formula	space group	case	functional	remark	room-temperature resistivity [uOhm cm]	measured
MgZrRuRh	F-43m, #216	-	DFT (PBEsol)	-	10.5	-
ScZn2	Fd-3m, #227	-	r2SCAN meta-GGA	-	26.6	-
Pd2Cu3	C2/m	-	DFT (PBEsol)	-	2.8	-
Sc3CoAl3Ge2	P-62m, #189	-	r2SCAN meta-GGA	-	32.9	-
Sc3Ir2Zn	P4/mmm, #123	-	DFT (PBEsol)	-	13.4	-
Ti3Cu4Sn2	P-62m, #189	-	DFT (PBEsol)	doubtful	161.7	-
BaAuSi	P-6m2, #187	-	DFT (PBEsol)	-	45.0	-
Ti6Si2C	P-62m, #189	-	DFT (PBEsol)	-	19.0	-
ZrNbRu2	Fm-3m, #225	-	DFT (PBEsol)	doubtful: two programs disagree under PBEsol	43.4	-
ZrAg2In	F-43m	-	r2SCAN meta-GGA	-	35.0	-
hcp aluminum	P63/mmc, #194	-	DFT (PBEsol)	-	2.8	Al (fcc, Fm-3m): resistivity = 2.82 μΩ cm (293 K)
Ru2AuAl3	Cmmm, #65	-	DFT (PBEsol)	-	5.9	-
SrZn2Ge2	C2/m, #12	-	DFT (PBEsol)	doubtful	49.4	SrZn2Ge2 (I4/mmm): resistivity = 53.6 μΩ cm (single crystal, in the basal plane, 295 K, four-probe)
Sr2NiCu	R3m	on the lattice of Sr2AuCu	DFT (PBEsol)	-	16.6	-
Sr2Ni3	Immm, #71	-	DFT (PBEsol)	-	22.3	-
ZrNbSi	Ima2	on the lattice of ZrWSi	DFT (PBEsol)	-	25.4	-
MgRhZn	I4mm, #107	-	DFT (PBEsol)	-	10.2	-
A15 Zr3Au	Pm-3n	-	DFT (PBEsol)	-	46.5	-
Sr2PtPd3	R-3m, #166	-	r2SCAN meta-GGA	-	25.0	-
NbCu2	Immm, #71	on the lattice of NbPd2	DFT (PBEsol)	-	40.7	-
La3ZnAl3Si2	P-62m, #189	-	r2SCAN meta-GGA	-	96.2	-
SrMg2Zn2Ga2	R-3m	-	DFT (PBEsol)	-	16.1	-
Sr3InO	Pm-3m, #221	+1% biaxial strain in the (001) plane	r2SCAN meta-GGA	-	66.7	-
Ba3Ca	P-6m2	-	DFT (PBEsol)	doubtful	102.3	-
HfTa2W3	Amm2, #38	on the lattice of TiTa2W3	r2SCAN meta-GGA	-	12.9	-
Zr2GaC	P63/mmc	-	DFT (PBEsol)	-	24.6	-
AgIr2CuAl4	P4mm	-	DFT (PBEsol)	-	14.5	-
MoNi4	I4/m	-	r2SCAN meta-GGA	-	33.6	resistivity = 48 μΩ cm (298 K)
Ba2MgAu	Amm2, #38	-	r2SCAN meta-GGA	-	70.1	-
LaAg4Zn2	I4/mmm, #139	on the lattice of LaAg4Al2	DFT (PBEsol)	-	22.0	-
HfZr5C3N3	P3m1, #156	-	DFT (PBEsol)	-	37.4	-
Sc3InO	Pm-3m, #221	-	r2SCAN meta-GGA	-	33.0	-